Calculations on KPbTa2O6 (space group Fm-3m) (+2% uniaxial strain along [110]) with HSE06 yield a theoretical energy gap of 0.00 eV.

With PBE0-1/3, we obtain for In3AlGaPAs4 (space group C2, No. 5) a theoretical energy gap of 2.14 eV.

Calculations on BaRhO6I (space group P312, No. 149) with LDA yield a theoretical energy gap of 1.66 eV.

With vdW-DF-cx, we obtain for Ti4C2PSe (space group P-6m2, No. 187) a theoretical energy gap of 0.00 eV.

Calculations on Ir2Rh3Ag (space group P3m1, No. 156) (uniaxially strained by +1.5% along [0001]) with vdW-DF yield a theoretical energy gap of 0.00 eV.

Calculations on NiCo3Si8 (space group Cmmm) (-0.8% biaxial strain in the (001) plane) with r²SCAN yield a theoretical energy gap of 0.00 eV.

Calculations on Al5P4Sb (space group R3m, No. 160) with MN12-SX yield a theoretical energy gap of 0.58 eV.

Calculations on C2H9N4Te4P (space group Cc, No. 9) with DSH yield a theoretical energy gap of 2.52 eV.

Calculations on YNiIn (space group C2/m, No. 12) with LAK yield a theoretical energy gap of 0.00 eV.

With GGA-PBEsol, we obtain for Co2Au3In2Bi (space group Pmm2, No. 25) (at p = 8 GPa) a theoretical energy gap of 0.00 eV.

Calculations on CdO (space group Fm-3m) (-1% biaxial strain in the (001) plane) with r²SCAN yield a theoretical energy gap of 0.00 eV. In the lab, CdO (Fm-3m) shows an optical gap of 2.29 eV (polycrystal, direct, Burstein-shifted, electron concentration 0.9 to 1.6e20 cm-3, photocurrent quantum yield spectra).

With HSE06, we obtain for MgBi2O6 (space group P42/mnm) (-1.5% uniaxial strain along [110]) a theoretical energy gap of 1.07 eV. As measured, unstrained MgBi2O6 (trirutile, P42/mnm) has a band gap of 1.66 eV (powder, UV-Vis diffuse reflectance).